Calculated properties

CoNiCu (C2) (-1.5% biaxial strain in the (010) plane) was studied in EAM (force field), where its total energy per atom referenced to zero strain equals 5.084 meV/atom and its average in-plane stress (tensile positive) equals -4.910 GPa.
Within optB88-vdW, In3GaTe2S2 (P3m1, No. 156) ((0001)-plane biaxial strain: +1.5%) is found to have a calculated Eg of 0.2 eV.
Zr2FeIr5B2 (P4/mbm, No. 127) was studied in GGA-PBE, where its maximum atom-resolved spin moment equals 2.970 μB.
SnAl2 (P-3m1, No. 164) was studied in GGA-PBEsol, where its lowest ω_opt(Γ) (< 0 if imaginary) equals 46.26 cm-1.
Within PET-MAD-S 1.6 (machine-learned potential), TiPt3Si4 (Pm, No. 6) is found to have a bulk modulus K of 152 GPa.
WMoSe4 (Pmmn, No. 59) was studied in GFN1-xTB (tight binding), where its direction-averaged hole mass mh (harmonic mean) equals 1.091 mₑ.
Within GGA-PBE, α-PbO2-type zinc fluoride is found to have an energy relative to the rutile phase of 6.10 meV/atom.
Within PBE+D3, lutetium monosulfide (LuS) (F-43m, No. 216) is found to have a DOS within ~0.2 eV of EF of 0.479 states/eV per atom, a Fermi-surface average of vF of 6.067 10⁵ m/s, a modulus of rigidity (Hill average) of 15.97 GPa, a Hill Young's modulus EH of 44.45 GPa and a total energy with respect to the NaCl-type structure of 419.8 meV/atom.
Within GGA-PBE, HfPtSi2 (Pmn2_1, No. 31) ((100)-plane biaxial strain: +3%) is found to have a DOS within ~0.2 eV of EF of 0.280 states/eV per atom, a total energy per atom referenced to zero strain of 12.86 meV/atom and an average in-plane stress (tensile positive) of 1.800 GPa.
TaSbBr (P3m1) (on the lattice of TaSbI) was studied in PBE+D3(BJ), where its average nearest-neighbor distance equals 2.738 angstrom and its average of the 3 shortest interatomic distances from the Br site equals 2.704 angstrom.
Within revTPSS, InBNSb (P3m1, No. 156) (remark: doubtful: it includes the strain energy of another functional's geometry) is found to have a formation energy per atom of 0.6 eV per atom.
scandium phosphide (ScP) (Fm-3m, No. 225) (constrained to the PrP lattice) was studied in GGA-PBE, where its average nearest-neighbor distance equals 2.929 angstrom and its average of the 6 shortest interatomic distances from the Sc site equals 2.929 angstrom.
Within LDA, layered α-lithium aluminate (+1% biaxial (11-20) strain at constant perpendicular cell length) (remark: without LO-TO splitting) is found to have a highest Γ-point phonon frequency of 719 cm-1.
Within mBJ, magnesium tin nitride (MgSnN2) (P3m1, No. 156) is found to have an electron effective mass of 0.16 mₑ.
Within GGA-PBE, Ga4N2PAs (P3m1) (+2.25% uniaxial strain along [0001]) is found to have a DOS within ~0.2 eV of EF of 0.094 states/eV per atom, a total energy per atom referenced to zero strain of 4.731 meV/atom and a uniaxial stress (tension positive) of 3.901 GPa.
K2TaVO6 (P4/mmm, No. 123) (constrained to the K2TaNbO6 lattice) was studied in MACE-MPA-0 (machine-learned potential), where its lowest ω_opt(Γ) (< 0 if imaginary) equals -487.8 cm-1.
Experiment gives CdO2 (Pa-3) a = 5.313 Å (cubic). cubic CdO2 (Pa-3) was studied in GGA-PBEsol, where its ρ equals 6.390 g/cm^3, its average nearest-neighbor distance equals 1.761 angstrom, its unit cell dimension a equals 5.315 angstrom and its average first-shell bond length around the O site equals 1.487 angstrom.
In the lab, K3NaCr2O8 (P-3m1) shows a volume of 15.96 Å³/atom (diffraction). Within SevenNet-l3i5 (machine-learned potential), trigonal K3NaCr2O8 is found to have a volume of 17 Å³ per atom.
MgCdHgSe3 (P3m1, No. 156) was studied in HSE06@PBE, where its calculated minimum direct band gap equals 1.050 eV.
TiMo2WS8 (P3m1, No. 156) was studied in PBE+D3(BJ), where its volume equals 17 Å³ per atom.
Within revPBE+SOC, HfMoN2 (P-6m2, No. 187) is found to have a calculated Eg of 0.0 eV.
In2Al2P3Sb (Cmm2) was studied in GGA-PBEsol, where its volume equals 25 Å³ per atom.
HfSi2N4 (P21/m) was studied in GGA-PBE (remark: doubtful), where its direction-averaged hole mass mh (harmonic mean) equals 1.593 mₑ.
Within SevenNet-0 (machine-learned potential), Hf2Zr4CN5 (P3m1, No. 156) is found to have a bulk modulus K of 258 GPa.
Within GGA-PBEsol, CaTi2Sn2 (P4/nmm, No. 129) is found to have a maximum atom-resolved spin moment of 0.879 μB.
CuAu-ordered Ga2AsSb (P-4m2, No. 115) ((001)-plane biaxial strain: +2.4%) was studied in r²SCAN (remark: without LO-TO splitting), where its highest Γ-point phonon frequency equals 235 cm-1.
Sr2TiMoS6 (I4/m, No. 87) was studied in PW91, where its formation energy per atom equals -1.5 eV per atom.
When LaCoAl4 (Pmma) is measured, a = 7.701, b = 4.082, c = 7.023 Å (diffraction, on the paper's own axes) and the density is 4.61 g/cm³ (orthorhombic). LaCoAl4 (Pmma) was studied in GGA-PBEsol, where its unit cell dimension a equals 7.627 angstrom, its length of lattice vector b equals 4.028 angstrom, its c-axis lattice parameter equals 6.924 angstrom, its ρ equals 4.774 g/cm^3 and its average nearest-neighbor distance equals 2.535 angstrom.
When GaP0.5As0.5 (alloy, F-43m) is measured, the smallest direct gap is 2.04 eV (polycrystal, 1e+17 carriers per cm³, 300 K, electroreflectance). CuAu-ordered Ga2PAs (P-4m2, No. 115) (constrained to the Al2PAs lattice) was studied in GW (G₀W₀@PBE), where its calculated minimum direct band gap equals 1.775 eV.
Sr2NiTeO6 (I4/m, No. 87) (uniaxially strained by +1% along [001]) was studied in GGA-PBE (remark: not the ground state), where its maximum atom-resolved spin moment equals 1.548 μB, its total energy per atom referenced to zero strain equals 0.506 meV/atom and its uniaxial stress (tension positive) equals 1.227 GPa.
Within PBE+D3(BJ), VSn2S6 (P-3m1) (-3% uniaxial strain along [11-20], other dimensions held) is found to have a DOS within ~0.2 eV of EF of 0.230 states/eV per atom, a spin polarisation in the vicinity of the Fermi level of 86.93 %, a maximum atom-resolved spin moment of 1.130 μB, a total energy per atom referenced to zero strain of 8.077 meV/atom and a uniaxial stress (tension positive) of -4.337 GPa.
Within PET-MAD-S 1.6 (machine-learned potential), In2STe2 (R3m) (remark: doubtful: it includes the strain energy of another functional's geometry) is found to have a formation energy per atom of -0.5 eV per atom.